Computed values

Crystal & Symmetry & System & Method & Result & expt. \\
\hline
germanium carbide (GeC) & R-3m, rhombohedral & +3% uniaxial strain along [1-100], other dimensions held & HSEsol & theoretical smallest direct gap 2.072 eV & - \\
cristobalite-type boron arsenate & - & at 3 GPa & PET-OMat-S (machine-learned potential) & atomic volume 11.4 Å³ per atom & BAsO4 (I-4) at ambient pressure: volume 11.26 Å³/atom (diffraction) \\